DFT results

MgCdZnS3 (space group P3m1), Se substituting for S (next to 3 Cd and 3 Zn), 1 in 12
functional: PBEsol
unit-cell parameter a: 3.692 Å
lattice constant c: 9.061 Å
average distance from the dopant site to its 6 nearest neighbors: 2.667 Å
ΔV/V (per-atom volumes): 1.289 %

Cd2Zn2S3Se (space group Pm), In substituting for Cd (next to 2 S and 2 Se), 25% In
functional: PBE
unit-cell parameter a: 6.862 Å
b lattice parameter: 4.050 Å
lattice constant c: 7.008 Å
average distance from the dopant site to its 4 nearest neighbors: 2.644 Å
ΔV/V (per-atom volumes): 1.836 %

MgZnSiO4 (space group Imma, no. 74), lithium replacing zinc, 1 in 4
functional: PBEsol
unit-cell parameter a: 5.652 Å
b lattice parameter: 5.779 Å
lattice constant c: 8.101 Å
average distance from the dopant site to its 6 nearest neighbors: 2.093 Å
ΔV/V (per-atom volumes): -1.134 %

TiSi3C4 (space group P3m1, no. 156), aluminum replacing silicon (site 1 of 3), 1 in 12
functional: PBE
unit-cell parameter a: 3.147 Å
lattice constant c: 10.51 Å
average distance from the dopant site to its 4 nearest neighbors: 2.009 Å
ΔV/V (per-atom volumes): 1.076 %

titanium nitride, carbon replacing nitrogen, 1 in 16
functional: PBEsol
unit-cell parameter a: 4.212 Å
average distance from the dopant site to its 6 nearest neighbors: 2.091 Å
ΔV/V (per-atom volumes): 0.405 %

LiIO3 (space group P3), W substituting for I, 1 in 6
functional: r2SCAN
unit-cell parameter a: 5.430 Å
lattice constant c: 5.065 Å
average distance from the dopant site to its 3 nearest neighbors: 1.799 Å
ΔV/V (per-atom volumes): -1.739 %

LiSc2Ga2 (space group P4/mbm, no. 127)
functional: PBE
unit-cell parameter a: 6.872 Å
lattice constant c: 4.123 Å
D_calc: 4.030 g/cm^3
mean distance to the closest neighbouring atom: 2.727 Å
shortest interatomic distance: 2.662 Å

tetradymite-type Sb2SeTe2, titanium replacing antimony, 12.5% Ti
functional: PBE+D3(BJ)
unit-cell parameter a: 4.181 Å
lattice constant c: 28.97 Å
average distance from the dopant site to its 6 nearest neighbors: 2.743 Å
ΔV/V (per-atom volumes): -1.655 %

HfTaNbC3 (space group Imm2, no. 44)
functional: r2SCAN
unit-cell parameter a: 3.196 Å
b lattice parameter: 4.523 Å
lattice constant c: 9.592 Å

defect chalcopyrite mercury indium selenide
functional: PBEsol
unit-cell parameter a: 5.846 Å
lattice constant c: 11.53 Å
expt.: a = 5.77 Å (tetragonal)

half-Heusler MnCoTe, zinc replacing cobalt, 1 in 8
functional: PBEsol
unit-cell parameter a: 5.846 Å
average distance from the dopant site to its 8 nearest neighbors: 2.654 Å
ΔV/V (per-atom volumes): 4.013 %

chromium(III) chloride, two-dimensional structure
functional: PBEsol
unit-cell parameter a: 5.924 Å
mean distance to the closest neighbouring atom: 2.323 Å
geometric thickness (center to center of the outermost atoms): 2.642 Å
mean Cl–neighbor distance (2 nearest neighbors): 2.323 Å

WC-type TaC (space group P-6m2), O substituting for C, 1 in 18
functional: PBEsol
unit-cell parameter a: 3.020 Å
lattice constant c: 2.865 Å
average distance from the dopant site to its 6 nearest neighbors: 2.303 Å
ΔV/V (per-atom volumes): -0.230 %

B2 LiAg
functional: PBEsol
unit-cell parameter a: 3.107 Å
D_calc: 6.356 g/cm^3
mean distance to the closest neighbouring atom: 2.691 Å
mean Li–neighbor distance (8 nearest neighbors): 2.691 Å
expt.: a = 3.168 Å (CsCl type), density = 5.99 g/cm³ (CsCl type)

Sc4IrCuZn2 (space group R-3m, no. 166), yttrium replacing scandium (next to 1 Cu, 3 Ir and 4 Zn), 1 in 16
functional: r2SCAN
unit-cell parameter a: 4.652 Å
lattice constant c: 22.76 Å
average distance from the dopant site to its 8 nearest neighbors: 2.929 Å
ΔV/V (per-atom volumes): 1.415 %

B1 zinc oxide
functional: PBEsol
unit-cell parameter a: 4.265 Å
expt.: a = 4.275 Å (rocksalt, powder, 298 K, quenched to 1 bar, X-ray diffraction)

MgZr2TiBi2 (space group Immm, no. 71)
functional: PBE
unit-cell parameter a: 4.176 Å
b lattice parameter: 4.439 Å
lattice constant c: 14.93 Å
D_calc: 8.075 g/cm^3
mean distance to the closest neighbouring atom: 2.993 Å
shortest interatomic distance: 2.970 Å

CdBe3SSe3 (space group R3m, no. 160), iodine replacing sulfur, 1 in 4
functional: PBEsol
unit-cell parameter a: 7.628 Å
lattice constant c: 9.198 Å
average distance from the dopant site to its 3 nearest neighbors: 2.653 Å
ΔV/V (per-atom volumes): 3.011 %

ZrSnTe (space group P4/nmm, no. 129)
functional: PBE
unit-cell parameter a: 4.097 Å
lattice constant c: 8.769 Å
D_calc: 7.614 g/cm^3
mean distance to the closest neighbouring atom: 3.014 Å
shortest interatomic distance: 2.897 Å
expt.: a = 4.055, c = 8.711 Å, density = 7.826 g/cm³ (tetragonal, calculated from X-ray cell)

CdHgBr2I2 (space group P-4m2)
functional: PBE+D3(BJ)
unit-cell parameter a: 4.316 Å
lattice constant c: 11.80 Å

W2MoC3 (space group P-6m2, no. 187), phosphorus replacing carbon (next to 3 Mo and 3 W), 8.33% P
functional: r2SCAN
unit-cell parameter a: 2.946 Å
lattice constant c: 8.605 Å
average distance from the dopant site to its 6 nearest neighbors: 2.310 Å
ΔV/V (per-atom volumes): 3.312 %

PdCoSi4 (space group P4/mmm, no. 123), copper replacing palladium, 1 in 4
functional: PBEsol
unit-cell parameter a: 3.794 Å
lattice constant c: 5.763 Å
average distance from the dopant site to its 8 nearest neighbors: 2.431 Å
ΔV/V (per-atom volumes): -1.044 %

Ba2SnTiO6 (space group Fm-3m, no. 225)
functional: r2SCAN
unit-cell parameter a: 8.132 Å

ordered Mo0.5W0.5S2 (space group Cm, no. 8)
functional: PBE+D3(BJ)
unit-cell parameter a: 12.16 Å
b lattice parameter: 3.155 Å
lattice constant c: 5.466 Å
D_calc: 6.537 g/cm^3
mean distance to the closest neighbouring atom: 2.401 Å
β angle of the conventional unit cell: 98.62 degrees